Calculated properties

ZnAlON (space group P3m1)
functional: r²SCAN+rVV10
total magnetic moment per atom: 0.00 Bohr magnetons per atom

MgGa₂N₂ (space group R3̄m)
functional: perturbation theory (r²SCAN)
electronic contribution to the dielectric constant as entered in AMSET: 6.5

Bi₈Te₃ (space group R3̄m)
functional: HSE06
total magnetic moment per atom: 0.00 Bohr magnetons per atom

rock-salt scandium bismuthide (space group Fm3̄m)
functional: the Boltzmann equation for a metal (on r²SCAN's electron-phonon coupling, with PBEsol's spin-orbit correction)
electron mean free path λ at room temperature (r2SCAN, with any SOC correction): 21.1 nm
ρph(300 K): 24.52 micro-ohm cm
Drude relaxation time at room temperature (r2SCAN, with any spin-orbit correction): 34.5 fs
maximum-to-minimum directional resistivity ratio from r2SCAN with any spin-orbit coupling correction: 1.00
ρph(300 K) along the best-conducting direction (r2SCAN, SOC-corrected where applicable): 24.52 micro-ohm cm

pyrite-type nickel disulfide (space group Pa3̄)
functional: r2SCAN
total magnetic moment per atom: 0.00 Bohr magnetons per atom

Mg₂Zn₃SeS₄ (space group I4̄m2)
functional: strained cells' levels (r²SCAN, without spin-orbit coupling)
hole deformation potential Ξh: 2.1 eV

BiAlSeCl4 (space group I-4)
functional: HSE06
computed band gap: 3.42 eV

NaLiZnS2 (space group P3m1)
functional: DD-r²SCANH with spin-orbit coupling
computed band gap: 3.98 eV
experiment: NaLiZnS2 (alloy, P-3m1): band gap = 3.41 eV (UV-Vis transmission)

Gd₂ZrO₅ (space group C2/c)
functional: HSE06
frequency of the highest optical mode at Γ calculated with the HSE06 hybrid functional, neglecting LO–TO splitting: 735 cm-1
HSE06 integrated intensity of the strongest infrared band: 1228 km/mol per formula unit
total IR intensity per unit volume (HSE06): 73.07 km/mol per Å³
strongest IR line intensity normalized to the sum of all IR intensities, calculated with HSE06: 15 %
strongest IR-active phonon frequency from the HSE06 hybrid functional: 416 cm-1

MgZn₃Se₄ (space group I4̄2m)
functional: derived from AMSET without the carriers' screening of phonons (r²SCAN's bands fitted to HSE06's, with spin-orbit coupling), and from the phonons' Boltzmann equation (r²SCAN+rVV10)
peak p-type ZT at 600 K with the lattice thermal conductivity scaled from 300 K: 0.092

ilmenite sodium bismuthate (space group R3̄)
functional: phonons at Γ and the response to a field (r²SCAN)
static dielectric constant εs (AMSET input): 9.6
effective polar optical phonon energy: 52 meV

CsIr2P2 (space group I4/mmm), (001) surface
functional: r2SCAN
surface energy σ: 0.34 J/m²

Ba₂AuIn₅ (space group Cmcm)
functional: r2SCAN
elastic shear modulus: 21 GPa
elastic modulus: 54 GPa

ScCrC₂ (space group P6₃/mmc), (101̄2) slab
functional: r2SCAN
work function φ: 3.58 eV

Tl₂MnSnTe₄ (space group I4̄2m)
functional: PBEsol, harmonic
minimum PBEsol ω_opt at Γ (< 0 if imaginary): 26 cm-1
ω_max(Γ) (PBEsol, no NAC): 195 cm-1
lowest cell-doubling zone-boundary phonon frequency from PBEsol (imaginary frequencies given as negative): 19 cm-1
largest imaginary phonon frequency from PBEsol (shown as negative, 0 if none): 0 cm-1
ω_max (PBEsol phonons): 197 cm-1
mean vibrational frequency calculated with the PBEsol functional: 85 cm-1

NaVO₂ (space group R3̄m)
functional: r2SCAN
volume per atom: 10.3 Å³/atom